Simulation summary

Calculations on In<sub>3</sub>P<sub>2</sub>As (space group C222<sub>1</sub>) with HSE06 yield a calculated band gap E<sub>g</sub> of 0.87 eV.
Calculations on CaHf<sub>2</sub>O<sub>5</sub> (space group Cmcm) with HSE06@PBE yield a calculated band gap E<sub>g</sub> of 6.45 eV.
Calculations on MgMn<sub>2</sub>Se<sub>3</sub> (space group Cmcm) with GGA-PBEsol yield a calculated band gap E<sub>g</sub> of 0.72 eV.
Calculations on BaGa<sub>2</sub>As<sub>2</sub> (space group P2<sub>1</sub>/c) with PBE0 yield a calculated band gap E<sub>g</sub> of 2.36 eV.
With r2SCAN+D3(BJ), we obtain for InSbSe<sub>3</sub> (space group R3m) (+1.5% biaxial strain in (0001), no Poisson relaxation) a calculated band gap E<sub>g</sub> of 0.68 eV. Measurements on unstrained InSbSe3 (Pnma) find a band gap of 0.92 eV (optical measurement).
With HSE06@PBE, we obtain for Cd<sub>2</sub>Zn<sub>2</sub>S<sub>3</sub>Se (space group P3m1) (+1.2% axial strain in the [1-100] direction) a calculated band gap E<sub>g</sub> of 1.62 eV.
Calculations on TiNiCo2Si2 (space group P21/c) (+2.4% shear strain between [100] and [010]) with LDA yield a calculated band gap E<sub>g</sub> of 0.00 eV.
Calculations on Pb<sub>2</sub>ZrTiO<sub>6</sub> (space group P4mm) (biaxial ε<sub>∥</sub> = +2.4%, (001) plane) with LDA yield a calculated band gap E<sub>g</sub> of 1.71 eV.
Calculations on GeSb<sub>2</sub>S<sub>4</sub> (space group I-4m2) with GGA-PBE yield a calculated band gap E<sub>g</sub> of 0.00 eV.
Calculations on Y2Ti2O5Te2 (space group I4/mmm) (at 4 GPa) with rev-vdW-DF2 yield a calculated band gap E<sub>g</sub> of 0.00 eV.
Calculations on α-quartz GeO<sub>2</sub> (+1.5% axial strain in the [11-20] direction) with HSE06 yield a calculated band gap E<sub>g</sub> of 5.05 eV. Experiment gives unstrained GeO2 (hexagonal, quartz type, P3121) a band gap of 6.6 eV.
With HSE06, we obtain for TiO<sub>2</sub> (space group P4<sub>2</sub>/nmc) (in the ZrO<sub>2</sub> lattice) a calculated band gap E<sub>g</sub> of 3.03 eV. Experiment gives unstrained TiO2 (phase not stated) a band gap of 3.2 eV.